{"compound": "hexagonal Cu₅Zr", "space_group": "P6/mmm, No. 191", "method": "HISS+SOC", "mean atomic volume [Å³ per atom]": 14.0}
{"compound": "TiPd2Cu", "space_group": "I4/mmm", "method": "PET-OMat-S (machine-learned potential)", "mean atomic volume [Å³ per atom]": 14.4}
{"compound": "monoclinic AgSe₂Y", "space_group": "C2/m, No. 12", "system": "(010) in-plane biaxial strain of -0.5%", "method": "DFT (LDA)", "mean atomic volume [Å³ per atom]": 24.1}
{"compound": "trigonal HfPtS₃Se", "space_group": "P3m1, No. 156", "method": "rVV10", "mean atomic volume [Å³ per atom]": 22.0}
{"compound": "orthorhombic Ag₂BaInSn", "space_group": "Imm2, No. 44", "method": "r2SCAN+SOC", "mean atomic volume [Å³ per atom]": 27.3}
{"compound": "CdZnSSe", "space_group": "P-6m2", "method": "DFT-r2SCAN", "mean atomic volume [Å³ per atom]": 19.7}
{"compound": "AgAlO2", "space_group": "P63/mmc", "method": "AM05", "mean atomic volume [Å³ per atom]": 11.0, "observed": "volume = 11.09 Å³/atom (diffraction)"}
{"compound": "orthorhombic LaO₄Ta", "system": "(010) in-plane biaxial strain of -2.4%", "method": "DFT-r2SCAN", "mean atomic volume [Å³ per atom]": 13.4, "observed": "unstrained LaO4Ta (Cmc21): volume = 13.61 Å³/atom (diffraction)"}
{"compound": "cubic Al₂PdPt", "space_group": "Fm3̄m, No. 225", "method": "EAM (force field)", "mean atomic volume [Å³ per atom]": 15.5}
{"compound": "orthorhombic AlMoV₂", "space_group": "Ama2, No. 40", "method": "HSE12+SOC", "mean atomic volume [Å³ per atom]": 13.9}
{"compound": "hexagonal NiRu₅", "space_group": "P6̄m2, No. 187", "system": "under an applied pressure of 10 GPa", "method": "HSEsol", "mean atomic volume [Å³ per atom]": 12.3}
{"compound": "orthorhombic Al₃As₃GaP", "space_group": "Amm2, No. 38", "system": "(001) in-plane biaxial strain of +3%", "method": "DFT-PBEsol", "mean atomic volume [Å³ per atom]": 22.8}
{"compound": "orthorhombic Ge₂SiSn", "space_group": "Pmm2, No. 25", "system": "under an applied pressure of 3 GPa", "method": "PET-OMat-S (machine-learned potential)", "mean atomic volume [Å³ per atom]": 24.6}
{"compound": "cubic Lu₃OY", "space_group": "Pm3̄m, No. 221", "system": "under an applied pressure of 0.5 GPa", "method": "optB88-vdW", "mean atomic volume [Å³ per atom]": 22.1}
{"compound": "cubic AlN", "space_group": "Fm3̄m, No. 225", "system": "(001) in-plane biaxial strain of +2.4%", "method": "DFT-r2SCAN", "mean atomic volume [Å³ per atom]": 8.5, "observed": "unstrained AlN (P63mc): volume = 10.43 Å³/atom (diffraction)"}
{"compound": "trigonal Ag₂CsKTe₂", "space_group": "P3̄m1, No. 164", "method": "PET-OMAD-S (machine-learned potential)", "mean atomic volume [Å³ per atom]": 33.4}
{"compound": "B-type O₃Sc₂", "space_group": "C2/m, No. 12", "system": "uniaxial [001] strain of +1.5%", "method": "DFT-r2SCAN", "mean atomic volume [Å³ per atom]": 11.2, "observed": "unstrained O3Sc2 (Ia-3): volume = 11.96 Å³/atom (diffraction)"}
{"compound": "YNbO4", "space_group": "I41/amd", "method": "MACE-MPA-0 (machine-learned potential)", "mean atomic volume [Å³ per atom]": 15.2, "observed": "YNbO4 (C2/c): volume = 12.22 Å³/atom (diffraction)"}
{"compound": "tetragonal As₄Ge₂MgZn", "space_group": "I4̄, No. 82", "method": "LAK", "mean atomic volume [Å³ per atom]": 24.7}
{"compound": "fluorite-type NiSi₂", "method": "optPBE-vdW", "mean atomic volume [Å³ per atom]": 13.7, "observed": "volume = 13.17 Å³/atom (diffraction)"}
{"compound": "delafossite LaCuO2", "space_group": "R-3m", "system": "+1% uniaxial strain along [11-20]", "method": "MS1", "mean atomic volume [Å³ per atom]": 18.2, "observed": "unstrained LaCuO2 (R-3m): volume = 18.10 Å³/atom (diffraction)"}
{"compound": "δ-GaSe", "space_group": "P63mc", "method": "CHGNet 0.3.0+D3(BJ) (machine-learned potential)", "mean atomic volume [Å³ per atom]": 23.8, "observed": "volume = 24.41 Å³/atom (diffraction)"}
{"compound": "trigonal CN₅Ta₄Ti₂", "space_group": "P3m1, No. 156", "method": "DFT-PBEsol", "mean atomic volume [Å³ per atom]": 10.4}
{"compound": "tetragonal Al₄As₇Ga₃", "space_group": "I4̄m2, No. 119", "method": "DFT-r2SCAN", "mean atomic volume [Å³ per atom]": 22.8}